When a neutral missing zinc atom in ScZnAlO4 (R3m, No. 160) (28-atom supercell) is calculated with PBEsol, the net spin magnetic moment per cell is 2 μB and the highest spin magnetic moment among all atomic sites is 0.381 μB.
We ran r2SCAN on a (110)-oriented CoTi surface (Pm-3m, No. 221) (film thickness 12.5 Å) (remark: doubtful: it includes the strain energy of another functional's geometry) and found that its surface energy γ is 1.8 J/m^2.
We ran PBE on a (001)-oriented Fe surface (Fm-3m, No. 225) (film thickness 5.1 Å) (remark: doubtful) and found that its DOS within ~0.2 eV of E_F is 2.813 states/eV per atom.
When a (100)-oriented Ga4AlAs5 surface (I-4, No. 82) (film thickness 18.2 Å) is calculated with PBE, the surface energy γ is 0.9 J/m^2.
When the (11-20) surface of Ge2STe (R3m) (10.0 Å film) is calculated with HSE06@PBE, the ionization energy is 4.9 eV.
We ran PBE+D3(BJ) on an isolated sheet of CdCl2 (R-3m, No. 166) (thickness of 2 layers) and found that its mean NN distance is 2.658 Å, its out-of-plane distance between the outermost atoms is 8.795 Å and its mean interlayer distance is 5.888 Å.
We ran PET-OMAD-S (machine-learned potential) on In6P4SbAs (C222, No. 21) and found that its polycrystalline longitudinal elastic wave velocity v_l is 4.244 km/s, its transverse acoustic velocity v_T in polycrystalline form is 2.259 km/s and its elastic-constant Debye temperature T_D is 249.7 K.
We ran PBEsol+D3 on a (100)-oriented Mg2SnO4 surface (Pbam, No. 55) (film thickness 7.8 Å) and found that its ionization energy is 6.5 eV.
When an isolated sheet of Ge2SSe (Pmc21, No. 26) (1-layer) is calculated with SCAN, the EA is 3.3 eV.
We ran SevenNet-0 (machine-learned potential) on In3PAs2 (C2221, No. 20) and found that its B_0 is 46 GPa.
We ran PBEsol on mercury on the silver site (site 1 of 4) in Ag2BiO3 (Pc, No. 7) (1-in-8 replacement) and found that its lattice parameter a is 6.108 Å, its unit-cell edge length b is 6.211 Å, its unit-cell edge length c is 11.52 Å and its volumetric strain based on volume per atom is 2.272 %.
We ran PBEsol on IrSbTe (Pca21, No. 29) and found that its calculated minimum direct band gap is 0.785 eV.
When epsilon-TaN (P-62m, No. 189) is calculated with PBE, the volume per atom is 12 A^3/atom. In experiments on TaN (P-62m), the volume is 11.34 Å³/atom (diffraction).
We ran PBE on a (110)-oriented TiNiCuZn surface (P4mm, No. 99) (film thickness 8.6 Å) and found that its mean NN distance is 2.480 Å, its film thickness (nucleus to nucleus) is 6.676 Å and its smallest interatomic separation is 2.386 Å.
When a (110)-oriented AlInN2 surface (P4/mmm, No. 123) (film thickness 4.4 Å) is calculated with PBEsol, the surface energy γ is 0.9 J/m^2.
When Al is calculated with LAK, the DOS within ~0.4 eV of E_F is 0.374 states/eV per atom.
When a (010)-oriented AgCuS2 surface (P21/c, No. 14) (film thickness 9.5 Å) is calculated with PBEsol, the DOS within ~0.2 eV of E_F is 0.685 states/eV per atom.
We ran PBE on a (010)-oriented TiVO4 surface (Pc, No. 7) (film thickness 13.7 Å) and found that its magnetization M is 0.2 μB per atom.
When AlIn2F9 (P-3m1, No. 164) is calculated with PBEsol, the volume per atom is 16 A^3/atom.
We ran PBE+D3 on nitrogen on the oxygen site (site 6 of 8) in MgZnO2 (Pm, No. 6) (12.5% N substitution) and found that its calculated largest E_g near the Fermi energy is 0.741 eV and its calculated energy gap between occupied and unoccupied states is 0.000 eV. When MgZnO2 (alloy, P63mc) is measured, the band gap is 4.5 eV (film).
When iodine on the selenium site (next to 4 Zn) in CdZn3Se4 (Pmm2, No. 25) (biaxial ε_∥ = +1.2% in (100) ({110} in cubic indices), 1/16 substitution) is calculated with SevenNet-0+D3(BJ) (machine-learned potential), the substitution energy E_sub is -0.1 eV.
We ran HSE06 on bismuth on the sulfur site (site 1 of 6) in WMo3S6Se2 (Pm, No. 6) (8.33% Bi substitution) and found that its calculated largest E_g near the Fermi energy is 0.895 eV and its calculated energy gap between occupied and unoccupied states is 0.000 eV.
We ran SevenNet-0 (machine-learned potential) on a (10-11)-oriented Bi-I surface (film thickness 15.1 Å) and found that its surface energy γ is 0.2 J/m^2. Experiment gives Bi (phase not stated) a mean surface energy of 0.55 J/m² (523 K).
When a (110) film of PdHg (about 11 Å thick) is calculated with PBEsol, the DOS within ~0.2 eV of E_F is 0.345 states/eV per atom.
We ran PBE+D3(BJ) on a neutral missing selenium atom in NbWS2Se2 (P-6m2, No. 187) (24-atom supercell) and found that its mean outward relaxation of the nearest neighbours around the defect is 0.123 Å and its largest atomic shift in the host crystal is 0.172 Å.
When a neutral hafnium-on-gallium antisite defect (next to 6 Ga, 2 Hf and 4 Ti) in HfTiGa4 (I-4m2, No. 119) (24-atom supercell) is calculated with r²SCAN+SOC, the DOS within ~0.4 eV of E_F is 0.404 states/eV per atom.
When the (11-20) surface of delta′-NbN (P63/mmc) (10.4 Å film) is calculated with PW91 (remark: doubtful: it includes the strain energy of another functional's geometry), the surface energy γ is 2.5 J/m^2.
When a (010)-oriented AlBP2 surface (Cm, No. 8) (film thickness 6.6 Å) is calculated with r2SCAN, the EA is 4.3 eV.
We ran SevenNet-0 (machine-learned potential) on neutral boron in an interstitial position in Co2Ni2Si7Ge (Fmm2, No. 42) (vs. pure elements, 24 atoms/cell) and found that its E_form is 1.6 eV.
When HfWCN (P3m1, No. 156) is calculated with r2SCAN, the lattice parameter a is 2.988 Å and the unit-cell edge length c is 5.782 Å.
When In substituting for Tl in antiperovskite Y3TlC (Pm-3m) (1 in 8) is calculated with MS2 (remark: doubtful: it includes the strain energy of another functional's geometry), the substitution energy E_sub is -0.1 eV.
When a sheet of TiBr3 (R-3) (1 layer) is calculated with LDA, the DOS within ~0.2 eV of E_F is 0.758 states/eV per atom, the spin polarisation near the Fermi level is 98.26 % and the highest spin magnetic moment among all atomic sites is 0.855 μB.